Computed values

Ca2CdO3 (Immm), on the lattice of Ca2MgO3; HSE06+BSE; BSE refractive index at 589 nm: 2.144
MnH2 (I4/mmm), at 10 GPa; HSE06 (remark: not the ground state); average DOS within approximately ±0.4 eV of the Fermi level: 0.200 states/eV per atom; largest on-site spin moment: 2.522 Bohr magnetons
Ti2S (P63/mmc); r²SCAN; density ρ: 4.405 g/cm3; mean nearest-neighbour distance: 2.467 Å; cell parameter a: 3.204 Å; length of lattice vector c: 10.84 Å; average of the 6 shortest interatomic distances from the S site: 2.467 Å; vs experiment: Ti2S (Pnnm): density 4.6 g/cm³
TlYbBr3 (Pm-3m); r²SCAN (remark: doubtful: two programs disagree under PBEsol); isotropic aggregate VP: 2.743 km/s; shear sound speed (polycrystalline): 1.473 km/s; elastic-constant Debye temperature TD: 150.3 K
intermetallic ReFe2Al (F-43m, #216), in the MnFe2Al lattice; r²SCAN; magnetization M: 1.17 μB/atom
Ag2ZnSiTe4 (I-4, #82); GGA-PBEsol; harmonic average of the effective mass of holes over crystal directions: 0.157 m₀; Voigt–Reuss–Hill shear modulus: 18.37 GPa; polycrystalline Young's modulus (Hill): 49.26 GPa; elastic tensor component C11: 68.89 GPa; elastic tensor component C12: 43.53 GPa
MnRh2Ga (Fm-3m), spins up-up-down-down; N12; largest on-site spin moment: 3.432 Bohr magnetons; energy relative to the solution from a ferromagnetic initial guess: 77.05 meV per Mn atom
Be3Cd3SeTe5 (P3m1, #156), in the Be3Zn3SeTe5 lattice; HSEsol; theoretical Eg: 1.66 eV
K3Mg2F7 (I4/mmm), -3% biaxial strain in the (001) plane; r²SCAN; theoretical min. direct gap: 8.142 eV
beryllium mercury selenide Be3HgSe4 (P-43m, #215); r²SCAN; theoretical Eg: 2.10 eV
bcc Ta, biaxially strained by +1% in the (111) plane; r²SCAN; mean atomic volume: 18.2 Å3/atom; vs experiment: unstrained Ta (Im-3m): volume 18.01 Å³/atom (diffraction)
Sn2Cd6S7Se (P3m1); r²SCAN; optical reflectance for 589 nm light: 23.41 %; RI at 589 nm: 2.750; k at 589 nm: 0.547; RI at 193 nm: 1.856; k at 193 nm: 1.510
potassium silver copper telluride K2AgCuTe2 (P-6m2, #187); r²SCAN50; mean atomic volume: 30.3 Å3/atom
NiAs-type BaO, at p = 12 GPa; DD-PBE0; theoretical min. direct gap: 4.095 eV; vs experiment: BaO (NaCl type, Fm-3m) at ambient pressure: smallest direct gap 3.98 eV (single crystal, 2 K, direct gap at X point)
Mn2CoS2O4 (Cm, #8), under uniaxial strain of -1.6% in the [010] direction; rVV10; theoretical Eg: 0.00 eV
SrSnNb2O6 (R3m), at 4 GPa; GGA-PBEsol; average DOS within approximately ±0.2 eV of the Fermi level: 0.190 states/eV per atom
Ba2SiS4 (Ama2, #40); GGA-PBEsol; theoretical min. direct gap: 3.168 eV
YScAlN3 (Imm2); GGA-PBEsol; mean atomic volume: 11.4 Å3/atom
FeGe2F6 (P-1, #2), biaxially strained by -3% in the (001) plane; vdW-DF-C09; magnetization M: 0.44 μB/atom
MoVS3Se (Pm), on the lattice of HfVS3Se; BEEF-vdW; average DOS within approximately ±0.2 eV of the Fermi level: 0.684 states/eV per atom
intermetallic Cu7Sn (Fm-3m, #225); GGA-PBEsol; bulk modulus: 145 GPa
CoNi3GeSi3 (R3), +3% biaxial strain in the (0001) plane; r²SCAN+rVV10; mean atomic volume: 11.5 Å3/atom
cubic Ag3PO4, biaxially strained by +1.5% in the (001) plane; PBE0; optical reflectance for 589 nm light: 9.137 %; RI at 589 nm: 1.867; k at 589 nm: 0.000; RI at 193 nm: 2.195; k at 193 nm: 0.281; vs experiment: unstrained Ag3PO4 (cubic H2_1, P-43n): refractive index 1.975 (at 589 nm)
PuCo2 (Fd-3m); r²SCAN (remark: doubtful); mean atomic volume: 14.6 Å3/atom; vs experiment: volume 14.55 Å³/atom (diffraction)
strontium gallium tantalum oxide SrGaTaO5 (C2/c, #15), under uniaxial strain of -0.75% in the [010] direction; PET-OMat-S (machine-learned potential); strain energy: 0.484 meV atom⁻¹; uniaxial stress (tension positive): -1.451 GPa
Pb5Mg2Se2Te5 (R3m, #160); MACE-MPA-0 (machine-learned potential); lowest optical phonon frequency at Γ (imaginary shown as negative): 23.12 cm^-1
Pb2CdSSe2 (I4mm); GGA-PBEsol; heat of formation: -0.50 eV per atom
wurtzite AlAs (P63mc), +1% uniaxial strain along [0001]; rSCAN; effective mass of electrons: 0.30 m₀; vs experiment: unstrained AlAs (zincblende, F-43m): electron mass 0.35 m_e (X minimum)
orthorhombic LiVPO5; GGA-PBEsol; mean atomic volume: 10.4 Å3/atom
BaRuO4 (I41/a); GGA-PBEsol (remark: not the ground state); magnetization M: 0.33 μB/atom
Heusler TiCo2Ga; GGA-PBEsol; magnetization M: 0.24 μB/atom; vs experiment: saturation moment per atom 0.188 μB (L2_1)
Na4BaAs2 (R-3m), +3% biaxial strain in the (10-10) plane; SevenNet-0 (machine-learned potential); mean atomic volume: 29.0 Å3/atom